{"compound": "LiLa2AuO2Se2", "space_group": "P-4m2", "method": "r²SCAN+D4", "cell volume per atom [Å3/atom]": 19.1}
{"compound": "Lu-Cu-In compound LuCu4In", "space_group": "F-43m", "system": "ε_biax = +2.4% in the (001) plane", "method": "PET-MAD-S 1.6 (machine-learned potential)", "cell volume per atom [Å3/atom]": 15.2}
{"compound": "HgSn4SeTe4", "space_group": "I4mm", "method": "r2SCAN", "cell volume per atom [Å3/atom]": 30.9}
{"compound": "silver copper fluoride (AgCuF6)", "space_group": "P312", "method": "r²SCAN+D4", "cell volume per atom [Å3/atom]": 11.7}
{"compound": "Nb-Mn-Ag compound Nb3Mn2Ag", "space_group": "P4/mmm", "method": "optB86b-vdW", "cell volume per atom [Å3/atom]": 15.4}
{"compound": "RbTcF6", "space_group": "Fm-3m", "method": "PBEsol", "cell volume per atom [Å3/atom]": 25.4}
{"compound": "ordered SnS0.6Se0.4", "space_group": "C2/m", "method": "r2SCAN", "cell volume per atom [Å3/atom]": 25.6}
{"compound": "Heusler Rh2CuSn", "space_group": "Fm-3m", "method": "SCAN", "cell volume per atom [Å3/atom]": 14.4, "measured": "volume = 14.51 Å³/atom (diffraction)"}
{"compound": "Pd-Cu-Sn compound Pd2CuSn", "space_group": "Fmmm", "method": "SevenNet-0 (machine-learned potential)", "cell volume per atom [Å3/atom]": 15.7}
{"compound": "ordered GaTe0.5S0.5", "space_group": "P63mc", "method": "rVV10", "cell volume per atom [Å3/atom]": 27.0}
{"compound": "Ta-Pd compound TaPd2", "space_group": "Cmcm", "system": "ε_biax = -0.8% in the (001) plane", "method": "PBEsol", "cell volume per atom [Å3/atom]": 15.4, "measured": "unstrained TaPd2 (Immm): volume = 15.36 Å³/atom (diffraction)"}
{"compound": "HgZn3S3Te", "space_group": "R3m", "method": "r2SCAN", "cell volume per atom [Å3/atom]": 23.0}
{"compound": "ordered Cd0.25Hg0.75Te", "space_group": "R3m", "system": "at a pressure of 0.5 GPa", "method": "LDA", "cell volume per atom [Å3/atom]": 33.5}
{"compound": "BeZn2O3", "space_group": "Imm2", "method": "PET-OMat-S (machine-learned potential)", "cell volume per atom [Å3/atom]": 10.3}
{"compound": "magnesium silver arsenide (MgAgAs)", "space_group": "P4/nmm", "method": "r²SCAN+rVV10", "cell volume per atom [Å3/atom]": 18.7, "measured": "MgAgAs (F-43m): volume = 20.25 Å³/atom (diffraction)"}
{"compound": "LiScSSe", "space_group": "P3m1", "method": "HSE06", "cell volume per atom [Å3/atom]": 21.0}